{"compound": "Al2NP", "space_group": "P3m1", "system": "P = 4.5 GPa", "method": "LAK", "remark": "doubtful: the gap is so narrow that the bands may be crossed or inverted", "calculated minimum vertical band gap [eV]": 0.124}
{"compound": "cadmium zinc sulfide Cd2Zn5S7", "space_group": "R3m", "method": "GGA-PBEsol", "cell volume per atom [Å^3/atom]": 20.7}
{"compound": "magnesium cadmium telluride MgCd4Te5", "space_group": "Imm2", "method": "GGA-PBEsol", "cell volume per atom [Å^3/atom]": 34.0}
{"compound": "Au2AgIn", "space_group": "I-4m2", "method": "SevenNet-0 (machine-learned potential)", "remark": "without LO-TO splitting", "highest Γ-point phonon frequency [cm^-1]": 116}
{"compound": "RbZnP", "space_group": "P63/mmc", "system": "on the lattice of KZnP", "method": "LDA", "calculated minimum vertical band gap [eV]": 0.910}
{"compound": "C2N2Ti3V", "space_group": "Cmmm", "method": "r²SCAN-L", "average DOS within approximately ±0.2 eV of the Fermi level [states/eV per atom]": 0.468}
{"compound": "zinc-blende BeTe", "method": "TM", "cell volume per atom [Å^3/atom]": 22.0}
{"compound": "sodium thorium bromide Na2ThBr6", "space_group": "P-31m", "method": "HSE06+D3(BJ)", "remark": "without LO-TO splitting", "highest Γ-point phonon frequency [cm^-1]": 192}
{"compound": "hafnium niobium nitride Hf3NbN3", "space_group": "R3m", "method": "HSEsol", "cell volume per atom [Å^3/atom]": 12.7}
{"compound": "magnesium zinc oxide Mg3ZnO4", "space_group": "P4/nmm", "system": "-1.5% (001) biaxial strain", "method": "DD-RSH-CAM", "calculated VBM–CBM gap [eV]": 6.40}
{"compound": "AlAsIn3P3", "space_group": "Amm2", "system": "-1.2% (010) biaxial strain", "method": "HSE06", "calculated minimum vertical band gap [eV]": 1.636}
{"compound": "Cd5SeTe4", "space_group": "R3m", "system": "-3% biaxial strain in the (0001) plane, other dimensions held", "method": "LDA", "calculated minimum vertical band gap [eV]": 0.195, "lab value": "unstrained Cd5SeTe4 (alloy, F-43m): band gap = 1.43 eV (photoluminescence)"}